DFT results

- monoclinic Ba2SOCl2 [C2, No. 5]: HSE06+D3 (remark: doubtful) hole effective mass (harmonic mean over directions) 2.886 m_e
- monoclinic AlGaBP3 [Cm, No. 8]: HSE06 calculated smallest valence-to-conduction band gap at the same k-point 1.871 eV, hole effective mass (harmonic mean over directions) 0.290 m_e, G_Hill 72.54 GPa, E_VRH 177.7 GPa, isotropic Poisson ratio (VRH) 0.225, calculated Vickers hardness (empirical relation) 10.95 GPa
- Ru5Ni2Sn4 [P3m1]: PBEsol average DOS within approximately ±0.4 eV of the Fermi level 0.873 states/eV per atom, spin polarization P close to the Fermi level -4.90 %, largest single-site spin moment (m_max) 0.610 μ_B
- NiInGaTe4 [I-4]: MACE-MPA-0 (machine-learned potential) stiffness matrix element C44 15.47 GPa, isotropic Poisson ratio (VRH) 0.310, longitudinal sound velocity v_l (polycrystalline) 2.869 km/s, transverse sound velocity v_t of the polycrystalline aggregate 1.504 km/s, Debye temperature Θ_D from the average sound velocity 159.2 K
- monoclinic BeP2 [P21/c, No. 14], under 5 GPa: HSE06 a-axis lattice constant 8.032 Å, lattice constant b 6.742 Å, unit cell dimension c 6.929 Å, theoretical density 2.573 g/cm3, mean nearest-neighbour (NN) spacing 2.099 Å; vs measured: BeP2 (phase not stated) at ambient pressure: density 2.49 g/cm³
- Pb2GeF8 [C2/m]: r2SCAN electron effective mass 0.81 m_e
- Ba2IrO4 [I4/mmm], +0.8% biaxial strain in the (100) plane: r2SCAN unit cell dimension c 13.47 Å, theoretical density 8.132 g/cm3, mean nearest-neighbour (NN) spacing 2.224 Å, minimum distance from Ir to its nearest neighbors 1.992 Å, longest Ir bond length in the first coordination shell 2.067 Å, relative change in the (100) interplanar spacing -0.643 %; vs measured: unstrained Ba2IrO4 (K2NiF4-type layered perovskite, tetragonal, I4/mmm): a = 4.03, c = 13.333 Å
- rhombohedral WMoBa6O12 [R-3, No. 148], +1% equibiaxial strain in (10-10): PET-MAD-S 1.6 (machine-learned potential) V/N 18.5 Å³ per atom
- CsGeBiCl6 [P312]: PET-OMAD-S (machine-learned potential) stiffness matrix element C44 5.40 GPa, isotropic Poisson ratio (VRH) 0.352, longitudinal sound velocity v_l (polycrystalline) 2.332 km/s, transverse sound velocity v_t of the polycrystalline aggregate 1.114 km/s, Debye temperature Θ_D from the average sound velocity 113.5 K
- rhombohedral HfYN2 [R-3m, No. 166]: PET-OMat-S (machine-learned potential) G_Hill 144.8 GPa, E_VRH 350.5 GPa, stiffness matrix element C11 386.9 GPa, stiffness matrix element C12 103.3 GPa, stiffness matrix element C13 114.4 GPa, stiffness matrix element C33 377.8 GPa
- cubic HgRbCsTe [P-43m, No. 215]: PBEsol formation energy from the elements -0.74 eV/atom
- tetragonal Zn6NbHf [P4/mmm, No. 123]: HSE06 V/N 15.8 Å³ per atom
- monoclinic In2AgLiSe4 [C2, No. 5]: sX-LDA calculated band gap 1.55 eV
- cubic TiSnBa2O6 [Fm-3m, No. 225], uniaxially strained by -4.5% along [110]: PBEsol V/N 13.0 Å³ per atom
- K3MgZn2As3O12 [C2]: HSE06 calculated smallest valence-to-conduction band gap at the same k-point 5.239 eV
- orthorhombic Al5Ni2RhCo2 [Amm2, No. 38], -1% equibiaxial strain in (010): PET-OMat-S (machine-learned potential) strain energy per atom 2.728 meV per atom, mean biaxial stress (tension positive) -3.656 GPa
- tetragonal Cd4CsN2As [P4/mmm, No. 123]: PET-MAD-S 1.6 (machine-learned potential) V/N 22.4 Å³ per atom
- rhombohedral InNi8Ca3 [R3m, No. 160], under 5 GPa: PBEsol V/N 13.8 Å³ per atom
- SrB2PtO6 [R-3], -3.6% biaxial strain in the (0001) plane, other dimensions held: r2SCAN (remark: doubtful: two programs disagree under PBEsol) strain energy per atom 37.30 meV per atom
- Hf6InGaN [F-43m]: LDA calculated band gap 0.00 eV
- monoclinic Pb4Mg2I11Br [Pm, No. 6]: r2SCAN+rVV10 V/N 38.8 Å³ per atom
- monoclinic C4F12O5Sb2 [C2/c, No. 15], under 3 GPa: HSE06+D3(BJ) frequency of the lowest Γ-point optical mode (negative values denote imaginary frequencies) 36.75 cm⁻¹
- trigonal ordered CdSe0.5Te0.5 [P3m1, No. 156]: r2SCAN calculated band gap 0.62 eV
- tetragonal HgMgGe2P4 [I-4, No. 82]: WC electron effective mass 0.10 m_e
- tetragonal Ti2Co4GeAl [P4/mmm, No. 123]: SCAN total magnetic moment per atom 0.38 μB per atom
- monoclinic In2O3 [C2/m, No. 12], under 4 GPa: r2SCAN longest In bond length in the first coordination shell 2.442 Å, change in cell volume -2.144 %
- tetragonal SnK2MgS4 [P-42m, No. 111]: r2SCAN electron effective mass 0.36 m_e
- monoclinic SnBa2Te5 [Cm, No. 8]: PET-MAD-S 1.6 (machine-learned potential) formation energy from the elements -1.09 eV/atom
- monoclinic Ti2ZrHfO8 [Cm, No. 8], -2.4% equibiaxial strain in (001): r2SCAN hole effective mass (harmonic mean over directions) 1.817 m_e, strain energy per atom 11.15 meV per atom, mean biaxial stress (tension positive) -4.911 GPa
- rhombohedral ZrLa2SrO6 [R-3, No. 148]: r2SCAN hole effective mass (harmonic mean over directions) 1.753 m_e
- rhombohedral B4P3As [R3m, No. 160]: HSE06 calculated band gap 1.77 eV
- trigonal Sn4Cu3Co [P-3m1, No. 164]: HSE06 V/N 18.2 Å³ per atom